tetragonal SnScY (I4/mmm)
functional: PBEsol
rigidity modulus: 39 GPa
elastic modulus (E): 99 GPa

tetragonal perovskite HfSrO₃
functional: HSE06
theoretical direct band gap: 5.78 eV
experiment: HfSrO3 (Pnma): band gap 6.1 eV (film, spectroscopic ellipsometry)

tetragonal GaFe₂W₂Sb(2 1 3) surface (I4̄2d), spin-restricted
functional: r²SCAN+rVV10
remark: may be polar
specific surface energy: 2.80 J/m²

orthorhombic AlMoSi (Pnma)
functional: r2SCAN
density: 5.88 g/cm3
formation energy with respect to competing phases: 135 meV atom⁻¹
E_coh: 4.92 eV atom⁻¹
total DOS at the Fermi energy: 0.50 per eV per atom

orthorhombic Ni₃Ge₂(0 0 1) surface (Pnma)
functional: RPBE
energy of hydrogen adsorption with the revised Perdew–Burke–Ernzerhof (RPBE) functional: -0.53 eV
energy of sulfur adsorption with the revised Perdew–Burke–Ernzerhof (RPBE) functional: -1.05 eV
DFT-RPBE ΔΔE_ads(H − S): 0.52 eV

monoclinic TaTeSe (C2/m)
functional: r²SCAN+D4
density: 8.69 g/cm3
formation energy with respect to competing phases: 31 meV atom⁻¹
total DOS at the Fermi energy: 0.48 per eV per atom

trigonal TaPbSbO₆ (P312)
functional: r2SCAN
magnetization M: 0.00 Bohr magnetons per atom

tetragonal Pt₂IrZr(0 0 1) surface (P4/mmm)
functional: r2SCAN
specific surface energy: 2.55 J/m²

trigonal TaTi₂Ge₂C₂ (P3̄m1)
functional: r2SCAN
bulk modulus B0: 181 GPa

orthorhombic KCN (Pmmn)
functional: r2SCAN
bulk modulus B0: 18 GPa
experiment: KCN (cubic, Fm-3m): bulk modulus 14.3 GPa (single crystal, 298 K, derived from single-crystal elastic constants)

W3TeS5 (C2/m), elements: metals
functional: r2SCAN
formation energy E_f of the most favorable swap defect between two different elements: 9.48 eV

triclinic Si₁₅As₁₆P₂S₁₅ (P1)
functional: rev-vdW-DF2
cell volume per atom: 22.9 Å³ per atom

Cu13Ta3Nb9O36 (P1)
functional: r2SCAN
density: 5.52 g/cm3
formation energy with respect to competing phases: 53 meV atom⁻¹
E_coh: 5.97 eV atom⁻¹
total DOS at the Fermi energy: 0.19 per eV per atom

TlGaTe2 (I4/mcm)
functional: HSE06
theoretical direct band gap: 0.92 eV

monoclinic InLa₄RbTe₄ (C2/m)
functional: r²SCAN+rVV10
cell volume per atom: 36.7 Å³ per atom

triclinic ReTa₅La₃Rb₃O₂₁ (P1)
functional: r²SCANh
magnetization M: 0.00 Bohr magnetons per atom

rhombohedral CrMn₂SbO₆ (R3)
functional: r²SCAN+U
theoretical VBM–CBM gap: 2.21 eV

hexagonal BiKO₃ (P6₃22)
functional: HSE06
cell volume per atom: 17.2 Å³ per atom

orthorhombic PbAl₇Ga₈As₁₆ (Fmm2)
functional: r2SCAN
cell volume per atom: 23.4 Å³ per atom

tetragonal La₂BaSb₂ (P4/mbm)
functional: r2SCAN
magnetization M: 0.00 Bohr magnetons per atom

monoclinic TaTi₁₂Zr₆SbO₄₀ (P2)
functional: r2SCAN
magnetization M: 0.00 Bohr magnetons per atom

cubic Al₂PdNi₃Hf₂ (Pn3̄m)
functional: r2SCAN
ΔEf: -0.65 eV atom⁻¹

tetragonal CuLa₂LiO₂Se₂ (P4/nmm)
functional: r2SCAN
ΔEf: -2.46 eV atom⁻¹

triclinic Mo₂Li₂O₇ (P1̄)
functional: r²SCAN+rVV10
magnetization M: 0.00 Bohr magnetons per atom